Computed values

According to DFT-PBEsol, Sr2SnZrO6 (Pmm2) (at 12 GPa) has a V/N of 12.9 A^3/atom. According to DFT-PBEsol, ordered Sn₀.₅Ge₀.₅O₂ (F-43m) has a V/N of 24.6 A^3/atom. According to DFT-r2SCAN, the ruthenium niobium oxide RuNb₃O₈ (R-3) has a V/N of 10.7 A^3/atom. According to rev-vdW-DF2, ScGe2SbTe5 (P3m1) (+1% biaxial strain in the (0001) plane) has a V/N of 29.5 A^3/atom. At the r2SCAN+rVV10 level, hcp nickel shows a V/N of 10.5 A^3/atom. As measured, Ni (Fm-3m) has a volume of 10.94 Å³/atom (293 K, diffraction). According to DFT-PBEsol, scheelite-type YVO4 (I41/a) has a V/N of 11.6 A^3/atom. When YVO4 (I41/amd) is measured, the volume is 13.28 Å³/atom (diffraction). At the DFT-PBE level, ordered Mg₀.₅Cd₀.₅ (P3m1) shows a V/N of 22.3 A^3/atom. As measured, Mg0.5Cd0.5 (Pmma) has a volume of 21.31 Å³/atom (diffraction). At the PW91 level, TiN (titanium nitride) (uniaxial strain ε = -1% along [001]) shows a V/N of 9.5 A^3/atom. Experimentally, unstrained TiN (Fm-3m) has a volume of 9.51 Å³/atom (diffraction). At the PET-MAD-S 1.6 (machine-learned potential) level, Y₂F₃Cl₃ (P-6m2) shows a V/N of 17.0 A^3/atom. At the PBE+D3 level, HAsTe₃ (R-3) shows a V/N of 23.9 A^3/atom. At the DFT-PBEsol level, Cu₃P (copper(I) phosphide) (P-3m1) shows a V/N of 12.3 A^3/atom. As measured, it has a volume of 13.03 Å³/atom (diffraction). At the DFT-PBE level, the scandium indium aluminum nitride Sc₃In₂Al₃N₈ (Cm) shows a V/N of 10.9 A^3/atom. According to GFN1-xTB (tight binding), TaNbW₂S₄Se₄ (P-6m2) has a V/N of 17.4 A^3/atom. According to DFT-PBEsol, intermetallic PtCu₆ (R-3m) (under biaxial strain of -3% in the (0001) plane) has a V/N of 11.7 A^3/atom. At the SevenNet-l3i5 (machine-learned potential) level, Cu (copper) (at 9 GPa) shows a V/N of 11.2 A^3/atom. In the lab, Cu (Fm-3m) at ambient pressure shows a volume of 11.81 Å³/atom (diffraction). According to SevenNet-l3i5 (machine-learned potential), intermetallic NbAl (P4/mmm) has a V/N of 16.8 A^3/atom.